Computed values

| Crystal | Symmetry | Theory | Remark | Result | expt. |
|---|---|---|---|---|---|
| Co3Sn2S2 | R-3m | optB88-vdW | - | formation energy -0.38 eV/atom | - |
| Ag$_{3}$CuS$_{2}$ | I4$_{1}$/amd | B3LYP | - | computed least direct gap 1.37 eV | band gap 1.05 eV (jalpaite, 298 K, direct) |
| rock-salt lead selenide | - | PET-OMat, harmonic, on a structure that the potential relaxed and DFT didn't | without LO-TO splitting | highest zone-center phonon frequency 27 cm-1 | zone-centre TO phonon 44 cm⁻¹ (300 K) |
| C15 Cr$_{2}$Nb | - | HSEsol | - | formation energy 0.58 eV/atom | formation enthalpy -8.701 kJ/mol (drop solution calorimetry) |
| Ag3PO4 | P-43n | GGA-PBE | - | volume 14.2 Å³/atom | volume 13.68 Å³/atom (diffraction) |
| AlB2-type zirconium diboride | - | RPBE | - | lattice constant a 3.187 Å; lattice constant c 3.560 Å | a = 3.169, c = 3.53 Å (hexagonal) |
| geikielite (MgTiO3) | R-3 | PET-OMat, Reuss's bound at 300 K, on a structure that the potential relaxed and DFT didn't | - | bulk modulus 149 GPa | bulk modulus 161 GPa (single crystal, high-pressure single-crystal X-ray diffraction) |
| CdCs$_{2}$Ge$_{3}$S$_{8}$ | P2$_{1}$2$_{1}$2$_{1}$ | r²SCAN-L | - | formation energy -0.81 eV/atom | - |